Calculated properties

r2SCAN run on VNb2CN2 (I4/mmm) finished: formation energy from the elements = -0.97 eV/atom
r2SCAN run on VTa₂N₃ (P-6m2) finished: formation energy from the elements = -1.29 eV/atom
PBEsol run on SrSi₂ (P-3m1) finished: formation energy from the elements = -0.42 eV/atom; vs expt.: SrSi2 (I41/amd): formation enthalpy = -120.9 kJ/mol, or -0.4177 eV/atom (298 K, Knudsen effusion mass spectrometry and weight loss)
SCAN run on Mg₃La (Fm-3m) finished: formation energy from the elements = -0.14 eV/atom; vs expt.: formation enthalpy = -53.6 kJ/mol
PBE run on AlB₂N₂P (I-4m2) (remark: doubtful: it includes the strain energy of another functional's geometry) finished: formation energy from the elements = -0.55 eV/atom
LDA run on WRu₂Ta₃ (P4/mmm) (remark: doubtful: it includes the strain energy of another functional's geometry) finished: formation energy from the elements = -0.25 eV/atom
PBEsol run on ZnSiN₂ (R-3m) finished: formation energy from the elements = -0.52 eV/atom
r2SCAN run on zircon VLuO₄ finished: formation energy from the elements = -3.28 eV/atom
LAK run on Ni₂YP₂ (I4/mmm) (remark: doubtful: it includes the strain energy of another functional's geometry) finished: formation energy from the elements = -0.95 eV/atom
SevenNet-0 (machine-learned potential) run on TiHfCN (P4/mmm) finished: formation energy from the elements = -1.43 eV/atom
PBEsol run on W₂CSi (P-6m2) finished: formation energy from the elements = -0.06 eV/atom
PBE run on Al₂CuPt (P4/mmm) finished: formation energy from the elements = -0.60 eV/atom
PET-OMat-S (machine-learned potential) run on α-Pd₃Nb finished: formation energy from the elements = -0.42 eV/atom
PBE run on AuIr (P-6m2) finished: formation energy from the elements = 0.44 eV/atom
PBEsol run on TaSiC₂ (P3m1) finished: formation energy from the elements = 0.10 eV/atom
LDA run on hexagonal CrSi₂ finished: formation energy from the elements = -0.45 eV/atom; vs expt.: formation enthalpy = -80 kJ/mol (298 K)
PBEsol run on PtAg3 (Pmmm) finished: formation energy from the elements = 0.01 eV/atom
PBEsol run on ZrSiC₂ (P3m1) finished: formation energy from the elements = -0.01 eV/atom
PET-OMat-S (machine-learned potential) run on ScGaAl2N4 (R3m) finished: formation energy from the elements = -1.07 eV/atom
PBE run on Al₃P₂N (Cmc2₁) finished: formation energy from the elements = -0.79 eV/atom
PET-OMAD-S (machine-learned potential) run on C15 V₂Zr (Fd-3m) finished: formation energy from the elements = 0.05 eV/atom
PBE run on TiSiC₂ (P-4m2) finished: formation energy from the elements = -0.06 eV/atom
SCAN run on Al₂Ge (I4/mcm) (remark: doubtful: it includes the strain energy of another functional's geometry) finished: formation energy from the elements = 0.11 eV/atom
PET-OMat-S (machine-learned potential) run on GaAl₃P₄ (P-43m) finished: formation energy from the elements = -0.58 eV/atom